Simulation summary

| crystal | symmetry | case | observed | method | result |
|---|---|---|---|---|---|
| CaAu4Al8Si | P4mm | Pt substituting for Au (site 4 of 4), 1 in 8 | - | PET-OMAD-S (machine-learned potential) | energy of substitution -1.0 eV |
| calcite-type InBO3 | - | - | volume = 10.36 Å³/atom (296 K, diffraction) | MACE-MPA-0 (machine-learned potential) | volume per atom 11 Å³ per atom |
| BiSrSe2F | - | Si-on-Bi substitution in a sheet, 1 out of 4 | - | r2SCAN+rVV10 | net spin magnetisation per cell 1 μB; largest atomic spin magnetic moment 0.278 μB |
| ScCaS2 | R-3m | neutral interstitial N atom, cell size N_atoms = 28 | - | r2SCAN | density of electronic states g(E) within roughly 0.4 eV on either side of the Fermi level 0.334 states/eV per atom |
| FeRu4Hf3 | P4/mmm | neutral Ru-on-Hf antisite (8-fold site), cell size N_atoms = 32 | - | v2-sregTM | density of electronic states g(E) within roughly 0.4 eV on either side of the Fermi level 0.523 states/eV per atom; spin polarisation of the electronic states near the Fermi level 3.46 %; net spin magnetisation per cell 17.81 μB; largest atomic spin magnetic moment 3.275 μB |
| RbAg3Se2 | C2/m | neutral Ag-on-Rb antisite, 36-atom cell | - | r2SCAN | average outward relaxation of the first-neighbor shell around the defect 0.006 angstrom; maximum host-atom displacement Δr_max 0.480 angstrom |
| OsGe | P2_13 | - | - | HSE06 | calculated VBM–CBM gap 1.0 eV |
| PdNi3Se6 | R3 | neutral Pd-on-Ni antisite (site 3 of 3), 30-atom cell | - | r2SCAN | density of electronic states g(E) within roughly 0.4 eV on either side of the Fermi level 0.542 states/eV per atom |